* dhcp Al, relaxed from P63/mmc: DFT (r2SCAN) incompressibility 92 GPa [experiment: Al (Fm-3m): bulk modulus = 70 GPa (typical value)]
* CsAu3O2 in P-3m1, in the CsAg3O2 lattice: GLLB-SC calculated E_gap 2.71 eV
* WMo3C4 in P6_3/mmc: DFT (r2SCAN) DOS near EF (about ±0.4 eV) 0.329 states/eV per atom
* In4O4TeSe in Cmmm, in the Bi4O4TeSe lattice: LAK DOS near EF (about ±0.2 eV) 0.234 states/eV per atom
* Ge2SSe, sheet, +2% uniaxial strain in its plane, at right angles to a shortest lattice vector, other dimensions held: DFT (LDA) calculated smallest direct gap 1.088 eV
* SbGaN2 in P3m1: PET-OMat-S (machine-learned potential) volume 17.2 A^3/atom
* Pb5C4Ge in P3m1: DFT (LDA) (remark: doubtful: it includes the strain energy of another functional's geometry) heat of formation 1.32 eV/atom
* RuFe4 in Fmmm, +3.6% shear, axes [001] and [100]: DFT-PBEsol calculated E_gap 0.00 eV
* rock-salt InSe: DFT-PBE incompressibility 50 GPa [experiment: bulk modulus = 51.2 GPa (rock-salt, high-pressure phase, extrapolated to zero pressure, powder XRD)]
* Cr4AlSnC2 in P-6m2, biaxially strained by +1.2% in the (0001) plane: DFT-PBEsol unit-cell parameter a 2.956 Å, unit-cell edge length c 12.47 Å, crystal density 6.646 g/cm³, ⟨dNN⟩ 2.161 Å, shortest C–neighbor distance in the first coordination shell 1.970 Å, distance from carbon to the furthest atom in its first coordination sphere 1.978 Å
* CdGa2SiO6 in P-6m2, in the CdIn2SiO6 lattice: DFT-PBEsol DOS near EF (about ±0.2 eV) 0.068 states/eV per atom
* Ge2BiSbTe5 in P1: DFT (r2SCAN) calculated E_gap 0.00 eV
* rutile-type ZrO2: PET-MAD-S 1.6 (machine-learned potential) (remark: without LO-TO splitting) maximum zone-center phonon frequency (no LO-TO splitting) 774 cm-1 [experiment: ZrO2 (monoclinic, P21/c): highest zone-centre phonon = 753 cm⁻¹ (powder, Raman spectroscopy)]
* CoPd2Ni in Cmmm: PET-OMat-S (machine-learned potential) (remark: without LO-TO splitting) maximum zone-center phonon frequency (no LO-TO splitting) 254 cm-1
* AgAl in P-6m2, biaxially strained by -0.8% in the (0001) plane: revPBE+D3(BJ)+SOC DOS near EF (about ±0.2 eV) 0.221 states/eV per atom, average Fermi velocity 9.976 10⁵ m/s
* B2 PdBe: DFT (r2SCAN) crystal density 8.585 g/cm³, ⟨dNN⟩ 2.439 Å, unit-cell parameter a 2.816 Å, mean distance between the beryllium site and the 8 closest atoms 2.439 Å [experiment: density = 8.54 g/cm³ (X-ray density), a = 2.819 Å (cubic)]
* In3GaTe2Se2 in P3m1, +2% uniaxial strain along [1-100]: r²SCAN+D4 directionally averaged hole effective mass (harmonic mean) 0.164 m_0
* MgSnSi2O7 in C2: MACE-MPA-0 (machine-learned potential) heat of formation -2.64 eV/atom
* Co2NiAg2CuAl6 in Pmm2: DFT-PBE total magnetic moment per atom 0.08 μB/atom
* SiGe in Imm2: DFT-PBE incompressibility 68 GPa
* AlBAsSb in R3m: DFT (r2SCAN) DOS near EF (about ±0.2 eV) 0.135 states/eV per atom
* AsI3, atomically thin sheet: DFT-PBE ⟨dNN⟩ 2.894 Å, z_max − z_min of the atomic positions 3.366 Å, unit-cell parameter a 7.298 Å, mean distance between the arsenic site and the 6 closest atoms 2.894 Å
* Pb2SnTiO6 in Pmm2: DFT-PBEsol crystal density 8.550 g/cm³, ⟨dNN⟩ 2.045 Å, unit-cell parameter a 3.995 Å, length of lattice vector b 7.928 Å, unit-cell edge length c 4.151 Å, mean distance between the tin site and the 6 closest atoms 2.053 Å
* HfW3C2 in P6_3/mmc, biaxially strained by +2% in the (0001) plane: PET-OMAD-S (machine-learned potential) volume 13.4 A^3/atom
* Ce3Sn in Pm-3m, on the lattice of La3Sn: DFT-PBE ⟨dNN⟩ 3.571 Å, mean distance between the cerium site and the 12 closest atoms 3.571 Å
* SbGaPAs in Pm: PET-MAD-S 1.6 (machine-learned potential) volume 25.0 A^3/atom
* InBP2 in P-4m2: rSCAN lowest zone-center optical phonon frequency (negative if imaginary) 134.0 cm-1
* La3TlC in Pm-3m: DFT-PBE DOS near EF (about ±0.2 eV) 0.722 states/eV per atom, G_VRH 34.86 GPa, isotropic Young's modulus in the Voigt–Reuss–Hill (VRH) scheme 86.56 GPa, elastic tensor component C11 103.3 GPa, elastic tensor component C12 32.11 GPa, elastic tensor component C44 34.37 GPa
* Na2SrV4O12 in P4/nbm, uniaxial strain ∥ [110]: -3%: DFT-PBEsol volume 14.5 A^3/atom [experiment: unstrained Na2SrV4O12 (P4/nbm): volume = 14.77 Å³/atom (diffraction)]
* CaTi2O5 in Pmmn, external pressure of 5 GPa: DFT-PBE unit-cell parameter a 3.632 Å, length of lattice vector b 11.49 Å, unit-cell edge length c 4.722 Å, crystal density 3.635 g/cm³, ⟨dNN⟩ 1.884 Å, shortest Ti–neighbor distance in the first coordination shell 1.721 Å
* Ba6ZrSnO2 in P4/mmm: SevenNet-0 (machine-learned potential) G_VRH 13.45 GPa, isotropic Young's modulus in the Voigt–Reuss–Hill (VRH) scheme 36.28 GPa, elastic tensor component C11 58.85 GPa, elastic tensor component C12 29.38 GPa, elastic tensor component C13 31.01 GPa, elastic tensor component C33 58.90 GPa
* β-GaSe in P63/mmc: BLYP+D3 lowest zone-center optical phonon frequency (negative if imaginary) 26.57 cm-1